Calculated properties

Formula  Symmetry  Case  measured  Theory  Remark  Result
intermetallic ZrIr6Al  P4/mmm, tetragonal  uniaxially strained by +2% along [001]  -  r2SCAN meta-GGA  -  density of states within about 0.2 eV of the Fermi level 0.830 states/eV per atom; energy relative to the unstrained cell 3.919 meV/atom; uniaxial stress, positive in tension 4.061 GPa
intermetallic Fe3CoPdMn  P3m1, trigonal  -  -  PET-OMat-S (machine-learned potential)  -  bulk modulus 128 GPa
yttrium nitride YN2  Fm-3m, cubic  -  -  HSE06 hybrid DFT  -  volume 14 Å³/atom
Ni2Ag2In5Bi  P3m1  -  -  r2SCAN meta-GGA  -  density of states within about 0.2 eV of the Fermi level 0.459 states/eV per atom
Mg4MnSTe4  I-4, tetragonal  -  -  r2SCAN meta-GGA  doubtful  hole mass (harmonic mean over directions) 0.611 m_e
SnSb6Te10  R-3m, rhombohedral  -  -  r²SCAN+D3(BJ)  -  hole mass (harmonic mean over directions) 0.082 m_e
Li2ZnSn  F-43m  -  -  r2SCAN meta-GGA  -  longitudinal speed of sound in a polycrystal 4.319 km/s; transverse speed of sound in a polycrystal 2.583 km/s; elastic Debye temperature 331.4 K
indium copper oxide InCuO  Cmme, orthorhombic  -  -  r²SCAN+rVV10  doubtful: it includes the strain energy of another functional's geometry  formation energy -0.6 eV/atom
ZrTeBrI  R3m, rhombohedral  -  -  r²SCAN+D3(BJ)  -  computed band gap 0.8 eV
Mg2Hg2S3Se  Cmm2, orthorhombic  -  -  HSE06 hybrid DFT  -  formation energy -0.9 eV/atom
Ni3PdInBi  P-6m2  -  -  OFR2  doubtful: it includes the strain energy of another functional's geometry  formation energy 0.1 eV/atom
intermetallic CrAu3  I4/mmm, tetragonal  -  -  PBEsol+DMFT  -  largest lasting moment of a d shell in the paramagnet 4.385 μB; largest instantaneous moment of a d shell 4.461 μB
rubidium nickel oxide Rb3NiO2  P42/mnm, tetragonal  +2.25% uniaxial deformation along [110], cell otherwise fixed  -  HSE06 hybrid DFT  -  net magnetic moment 0.2 μB/atom
YTiCl6  Fm-3m  -  -  SevenNet-l3i5 (machine-learned potential)  -  bulk modulus 39 GPa
magnesium scandium oxide MgSc2O4  Cmce, orthorhombic  lattice parameters set to MgLu2O4 values  -  mBJ  -  mean electron effective mass 1.76 m_e
zirconium germanate (ZrGeO4)  Pmmm, orthorhombic  -  -  r²SCAN+rVV10  -  computed smallest direct gap 1.617 eV
intermetallic FePdPtAu5  Pmm2, orthorhombic  -  -  DFT (PBEsol)  not the ground state; without LO-TO splitting  highest zone-center phonon frequency 190 cm-1
AsS2  C2/m  +1% uniaxial strain along [010]  -  rev-vdW-DF2  doubtful: the cell may not be fully relaxed  mean electron effective mass 0.43 m_e
intermetallic W2Mo3Ni  Cm, monoclinic  -  -  HSE06 hybrid DFT  -  computed band gap 0.0 eV
Ag5Al4  P-1  -0.75% uniaxial strain along [001]  -  SevenNet-0 (machine-learned potential)  -  volume 17 Å³/atom
indium gallium aluminum nitride In3Ga4AlN8  Pm, monoclinic  -  -  GW (G0W0@r²SCAN)  -  computed smallest direct gap 1.736 eV; median energy of the optical transitions 7.763 eV
ordered HgSe0.125Te0.875  R3m, rhombohedral  -  -  Stillinger-Weber (force field)  -  volume 33 Å³/atom
NbPt3  Pmmn  -  NbPt3 (P21/m): volume 15.35 Å³/atom (diffraction)  SOGGA  -  volume 15 Å³/atom
intermetallic YbZn  Pm-3m, cubic  lattice parameters set to YbPt values  -  DFT-LDA  doubtful: the average over energy may be far from the value at the Fermi level itself, and can even change the other way  density of states within about 0.2 eV of the Fermi level 1.129 states/eV per atom